{"compound": "TiO₂", "space_group": "I4₁/amd, tetragonal", "system": "at a (001) biaxial strain of +2.4%", "experiment": "unstrained TiO2 (phase not stated): band gap 3.2 eV (pure)", "method": "DFT (PBE)", "calculated largest spacing between adjacent energy levels near the Fermi level [eV]": 3.227, "calculated E_LUMO − E_HOMO [eV]": 3.227}
{"compound": "Pb6SiO8", "space_group": "P63mc", "system": "neutral Si interstitial, 30-atom cell", "method": "HSE06@PBE", "remark": "doubtful", "calculated largest spacing between adjacent energy levels near the Fermi level [eV]": 0.984}
{"compound": "Mg₄TeSe₃", "space_group": "R3m, rhombohedral", "system": "neutral missing selenium atom (VSe) (site 1 of 3), -3% biaxial strain in the (0001) plane of the ordered structure, 32-atom supercell", "method": "HSE06 hybrid DFT", "calculated largest spacing between adjacent energy levels near the Fermi level [eV]": 1.873, "calculated E_LUMO − E_HOMO [eV]": 1.873}
{"compound": "GaInN₂", "space_group": "Pmc2₁, orthorhombic", "system": "neutral missing gallium atom (VGa), supercell size: 32 atoms", "experiment": "In0.5Ga0.5N (alloy, wurtzite, P63mc): band gap 1.75 eV (film, 295 K, optical absorption)", "method": "HSE06@PBE", "calculated largest spacing between adjacent energy levels near the Fermi level [eV]": 0.618, "calculated E_LUMO − E_HOMO [eV]": 0.618, "net spin magnetisation per cell [μ_B]": 3, "maximum spin magnetic moment on a single atom [μ_B]": 0.237}
{"compound": "monoclinic AlGaO₃", "experiment": "AlGaO3 (alloy, R-3c): band gap 6.45 eV (film, XPS energy-loss onset)", "method": "mBJ", "calculated largest spacing between adjacent energy levels near the Fermi level [eV]": 5.272, "calculated E_LUMO − E_HOMO [eV]": 5.272}
{"compound": "ScGe₂SbTe₅", "space_group": "P3m1, trigonal", "system": "neutral missing tellurium atom (VTe) (next to 3 Ge), supercell size: 36 atoms", "method": "HSE03", "calculated largest spacing between adjacent energy levels near the Fermi level [eV]": 0.570, "calculated E_LUMO − E_HOMO [eV]": 0.570}
{"compound": "chalcopyrite BeSnAs2", "space_group": "I-42d", "system": "Si substituting for Sn, 1 in 8", "method": "DFT (PBE)", "calculated largest spacing between adjacent energy levels near the Fermi level [eV]": 0.797, "calculated E_LUMO − E_HOMO [eV]": 0.797}
{"compound": "GeSi₅C₆", "space_group": "P3m1, trigonal", "method": "HSE06@PBE", "calculated largest spacing between adjacent energy levels near the Fermi level [eV]": 2.665, "calculated E_LUMO − E_HOMO [eV]": 2.665}